First-principles data

Crystal, Symmetry, System, Theory, Computed energy band gap [eV], measured
PbI2, No. 186, "atomically thin sheet, 3 ML", PBE+D3(BJ), 2.34, "bulk PbI2 (4-layer polytype, P63mc): band gap = 2.54 eV (1.5 K)"
ordered Zr0.5Ti0.5O2, No. 7, -, HSE06, 4.57, "Zr0.5Ti0.5O2 (alloy, Pbcn): band gap = 3.65 eV (diffuse reflectance at room temperature)"
Al4P3As, Cm, -, PBEsol, 1.33, -
GaScO3, P3m1, "sheet, 2 layers", r²SCAN+rVV10, 0.00, -
LiBC5, -, "(010)-oriented slab, approximately 12 Å in thickness, {10-10}-oriented with respect to the parent hexagonal axes", PBE, 0.26, -
NiGaS2Br2, Pmm2, "sheet, 2 layers", r2SCAN, 0.00, -
Au2SiP2, No. 63, -, LAK, 0.00, -
CrWB2, No. 38, -, LDA, 0.00, -